{"formula": "CuGaTe2", "sg": "Pm", "case": "+0.8% biaxial strain in the (001) plane", "xc": "HSE06+D3(BJ)", "calculated direct gap Eg,dir [eV]": 0.909, "observed": "unstrained CuGaTe2 (chalcopyrite, I-42d): band gap = 1.23 eV"}
{"formula": "NaCd2InSe4", "sg": "I-42m", "xc": "evGW@r2SCAN", "calculated direct gap Eg,dir [eV]": 2.312}
{"formula": "CsCuO", "sg": "I4/mmm", "xc": "HSE06", "calculated direct gap Eg,dir [eV]": 2.482, "Hill-averaged shear modulus GH [GPa]": 8.75, "Hill Young's modulus EH [GPa]": 23.53, "C11 [GPa]": 40.62, "C12 [GPa]": 16.97, "C13 [GPa]": 16.77}
{"formula": "Si4H8N2S2", "sg": "C2/c", "case": "-3% (100) biaxial strain", "xc": "DD-r2SCANH", "calculated direct gap Eg,dir [eV]": 6.177}
{"formula": "BaCaAl2O5", "sg": "Cm", "xc": "sX-LDA", "calculated direct gap Eg,dir [eV]": 4.158, "median of the energy distribution of optical transitions [eV]": 10.85}
{"formula": "mazorite (Ba3P2O8)", "xc": "HSE06", "calculated direct gap Eg,dir [eV]": 7.069}
{"formula": "Mg5HgSSe5", "sg": "R3", "xc": "PBEsol", "calculated direct gap Eg,dir [eV]": 1.767}
{"formula": "SiH2Br2", "sg": "C2/c", "case": "at a pressure of 4 GPa", "xc": "PBEsol+D3(BJ)", "calculated direct gap Eg,dir [eV]": 4.024}
{"formula": "Li8SnSiO8", "sg": "Amm2", "xc": "RS-DDH", "calculated direct gap Eg,dir [eV]": 6.742}
{"formula": "β-tridymite SiO2", "sg": "P63/mmc", "case": "+0.75% shear strain between [11-20] and [0001]", "xc": "PBEsol", "calculated direct gap Eg,dir [eV]": 5.427, "observed": "unstrained SiO2 (P42/mnm): optical gap = 8.75 eV (single crystal, 290 K, optical absorption threshold)"}
{"formula": "C4HN5", "sg": "P21/c", "xc": "rVV10", "calculated direct gap Eg,dir [eV]": 3.786}
{"formula": "C2H2Cl4", "sg": "P21/c", "xc": "rev-vdW-DF2", "calculated direct gap Eg,dir [eV]": 5.127}
{"formula": "BaNb2O6", "sg": "Pmma", "case": "-1.6% (010) biaxial strain", "xc": "EV93", "calculated direct gap Eg,dir [eV]": 2.621, "observed": "unstrained BaNb2O6 (C2221): band gap = 3.84 eV (powder, diffuse reflectance)"}
{"formula": "Pb2Mg2SSe3", "sg": "P4mm", "case": "at 3 GPa", "xc": "HSE06", "calculated direct gap Eg,dir [eV]": 1.453}
{"formula": "C10H10Cl4N2Pt", "sg": "C2/m", "case": "at 1.5 GPa", "xc": "HSE06+D3(BJ)", "calculated direct gap Eg,dir [eV]": 2.120}
{"formula": "cubic double perovskite Ba2ZnUO6", "xc": "HSE06", "calculated direct gap Eg,dir [eV]": 3.734}
{"formula": "C2Cl4N3P", "sg": "Cmcm", "xc": "TASK", "calculated direct gap Eg,dir [eV]": 4.487}
{"formula": "NaP3O8", "sg": "C2/m", "case": "under uniaxial strain of -3% in the [001] direction, other dimensions fixed", "xc": "GW (G0W0@HSE06)", "calculated direct gap Eg,dir [eV]": 8.946}
{"formula": "In2Ga2STe3", "sg": "P3m1", "xc": "r2SCAN", "calculated direct gap Eg,dir [eV]": 0.652}
{"formula": "Co8P8Te5Se3", "sg": "P1", "case": "-2% (001) biaxial strain", "xc": "HSE06", "calculated direct gap Eg,dir [eV]": 1.354, "harmonic average of the effective mass of holes over crystal directions [m₀]": 0.372}
{"formula": "ScNi2TaO6", "sg": "R3", "xc": "HSE06", "calculated direct gap Eg,dir [eV]": 4.807, "harmonic average of the effective mass of holes over crystal directions [m₀]": 2.930, "largest local spin magnetic moment μ_spin [μB]": 1.722}
{"formula": "SnIBr2", "sg": "C2/m", "case": "-2% (001) biaxial strain", "xc": "HSE06+D3", "calculated direct gap Eg,dir [eV]": 3.094}
{"formula": "RbIBr2", "sg": "R-3m", "case": "under uniaxial strain of +2.4% in the [0001] direction, other dimensions fixed", "xc": "HSE06", "calculated direct gap Eg,dir [eV]": 3.191, "elastic strain energy [meV per atom]": 1.453, "tension-positive uniaxial stress [GPa]": 0.354}
{"formula": "InI3", "case": "2D sheet", "xc": "HSEsol", "calculated direct gap Eg,dir [eV]": 2.897, "harmonic average of the effective mass of holes over crystal directions [m₀]": 0.607}